Computed values

Task: estimate the r²SCAN with spin–orbit coupling result for BaZnSn2F8 [P-1].
Answer: VB spin splitting 0.00 meV, α (VB spin splitting) 0.00 eV Å, spin splitting of the conduction band 0.00 meV and SOC-induced spin-splitting parameter α (conduction band) 0.00 eV Å

Task: estimate the r²SCAN result for orthorhombic La2FeC4 [Ibam].
Answer: worst-axis resistivity scaling figure of merit ρ0 × λ 88.2 ×10⁻¹⁶ Ω m²

Task: estimate the r²SCAN result for tetragonal Ti4SnSb2 [I-42d].
Answer: Fermi-level density of states 0.46 per eV per atom

Task: estimate the r²SCAN result for tetragonal HfMnNi6 [P4/mmm].
Answer: ε2 at 3 eV excluding the intraband (Drude) term 21 and ε2 at 5 eV excluding the intraband (Drude) term 8.9

Q: What does r²SCAN give for orthorhombic La5Rh2Pt2 [Cmce]?
A: The unscreened intraband plasma energy is 2.22 eV, the minimum unscreened plasma energy over polarizations is 1.74 eV, the lowest plasmon excitation energy is 11.14 eV, the −ε1/ε2 at 633 nm is 0.16, the opaque-surface solar absorptance α_sol is 41 % and the T_vis of a 10 nm film is 27 %.

Task: estimate the r²SCAN result for monoclinic Ca8Pd2Al [C2/m].
Answer: real part ε1 of the complex permittivity for 633 nm light -8.7 and imaginary part of the dielectric function at 633 nm 8.9

Q: What does r²SCAN give for rhombohedral CsZn2(BO3)Cl2 [R32]?
A: The mean atoms-in-molecules (AIM) basin volume for Cs is 39.3 Å³, the mean atoms-in-molecules (AIM) basin volume for Zn is 11.5 Å³, the mean atoms-in-molecules (AIM) basin volume for B is 1.7 Å³, the mean atoms-in-molecules (AIM) basin volume for O is 16.8 Å³ and the mean atoms-in-molecules (AIM) basin volume for Cl is 37.0 Å³.

Task: estimate the r²SCAN result for Rb2PrNpO6 [Fm-3m] (remark: 4f levels left out).
Answer: computed band gap 1.46 eV

Task: estimate the r²SCAN result for tetragonal LaNi4In6 [I-42m].
Answer: stiffness coefficient c11 187 GPa, stiffness coefficient c12 36.9 GPa, stiffness coefficient c13 55.3 GPa, stiffness coefficient c33 177 GPa, stiffness coefficient c44 53.8 GPa and stiffness coefficient c66 36.8 GPa

Task: estimate the r²SCAN+rVV10 result for monoclinic Tl2In2Se3 [C2/m].
Answer: Bader partial charge averaged over Tl sites 0.57 e, Bader partial charge averaged over In sites 0.78 e and Bader partial charge averaged over Se sites -0.90 e

Task: estimate the r²SCAN+U result for BaCuIrO5 [C2/c].
Answer: magnetization M 0.00 Bohr magnetons per atom

Task: estimate the HSE result for trigonal Cs3Cu2MnBr8 [P-3m1].
Answer: computed band gap in one spin channel 4.32 eV

Q: What does r²SCAN give for Y4MgAg3 [Pmmm]?
A: The ε2 at 3 eV excluding the intraband (Drude) term is 7.3 and the ε2 at 5 eV excluding the intraband (Drude) term is 4.8.

Task: estimate the r²SCAN result for monoclinic Na3MnSb2Se6 [C2/m].
Answer: DOS at EF with SOC 0.48 per eV per atom

Q: What does r²SCAN give for hexagonal Ca3SbBO3 [P63/mmc]?
A: The Bader partial charge averaged over Ca sites is 1.52 e, the Bader partial charge averaged over Sb sites is -2.09 e, the Bader partial charge averaged over B sites is 2.41 e and the Bader partial charge averaged over O sites is -1.63 e.

Q: What does r²SCAN give for monoclinic Lu(CH3ON)2(HCO2)3 [C2]?
A: The computed band gap is 5.06 eV.

Q: What does r²SCAN give for Na6AgCl8 [Fm-3m]?
A: The volume-normalised absorption cross-section of a small spherical particle in water over 400–700 nm is 6.6 μm²/μm³ and the volume-normalised absorption cross-section of a small spherical particle in water over 700–1350 nm is 2.7 μm²/μm³.

Task: estimate the r²SCAN result for orthorhombic Sc3RuGa2AlGe2 [Amm2].
Answer: stiffness coefficient c44 67.3 GPa, stiffness coefficient c55 88.1 GPa and stiffness coefficient c66 90.1 GPa

Q: What does r²SCAN shifted to the HSE06 gap give for trigonal Hg3SnS2F6 [P-3m1]?
A: The long-wavelength limit of the optical refractive index n∞ is 1.91, the ion-clamped dielectric constant is 3.65, the 589 nm refractive index is 1.96, the birefringence in the long-wavelength limit is 0.131, the 589 nm birefringence is 0.145 and the νd is 26.

Q: What does r²SCAN+rVV10 give for triclinic SbKr3F11 [P-1]?
A: The E_f is -1.09 eV per atom.

Q: What does r²SCAN+U give for tetragonal MgCoGaO4 [P4122]?
A: The average volume per atom is 9.6 Å^3/atom.

Q: What does r²SCAN give for tetragonal AcCmV2O8 [I-4m2]?
A: The in-plane (ab) electron effective mass is 1.3 m₀ and the electron effective mass along the c axis is 1.0 m₀.

Q: What does r²SCAN+rVV10 give for rhombohedral Sc3Te4 [R3m]?
A: The mean atoms-in-molecules (AIM) basin volume for Sc is 12.1 Å³ and the mean atoms-in-molecules (AIM) basin volume for Te is 41.2 Å³.

Experiment gives BiSb3Te6 (alloy, R-3m) a band gap of 0.17 eV (FTIR absorption edge).
Task: estimate the GW (G0W0 from r²SCAN) result for rhombohedral BiSb3Te6 [R-3m].
Answer: computed Eg^dir 0.56 eV, Z_VBM 0.75 and Z(CBM) 0.76

Q: What does r²SCAN give for rhombohedral Au5Sn4Sb [R-3m]?
A: The E_f is -0.08 eV per atom.

Task: estimate the r²SCAN+rVV10 result for trigonal Cs3NaPu2Cl9 [P-3m1].
Answer: average volume per atom 32.5 Å^3/atom

In the lab, CsCdCl3 (P63/mmc) shows an optical gap of 4.75 eV (optical absorption).
Task: estimate the HSE result for cubic CsCdCl3 [Pm-3m].
Answer: computed band gap 3.18 eV

Task: estimate the r²SCAN+rVV10 result for tetragonal KHCl2 [I4/mcm].
Answer: closest H–Cl contact distance 1.55 Å and closest K–Cl contact distance 3.21 Å

Task: estimate the r²SCAN result for tetragonal Sc2AgIn [P4/mmm].
Answer: bulk elastic modulus 80 GPa

Task: estimate the r²SCAN result for W2O3(PO4)2 [P21/m].
Answer: stiffness coefficient c11 94.3 GPa, stiffness coefficient c12 42.6 GPa, stiffness coefficient c13 17.2 GPa, stiffness coefficient c22 290 GPa, stiffness coefficient c23 28.6 GPa and stiffness coefficient c33 121 GPa

Q: What does r²SCAN+rVV10 give for In6SnI8 [R-3]?
A: The electric field gradient Vzz at In is -2.26 ×10²¹ V/m², the In-site field-gradient asymmetry parameter is 0.56, the In NQCC (absolute value) is 42.1 MHz, the position of the highest-frequency peak in the indium NQR spectrum is 6.84 MHz, the electric field gradient Vzz at Sn is 1.08 ×10²¹ V/m² and the Sn-site field-gradient asymmetry parameter is 0.00.

Q: What does r²SCAN give for monoclinic KAu2F7 [C2/c]?
A: The hull distance is 15 meV per atom, the energy of cohesion is 3.01 eV per atom, the volumetric mass density is 5.57 g/cc and the DFT+SOC formation energy is -1.648 eV per atom.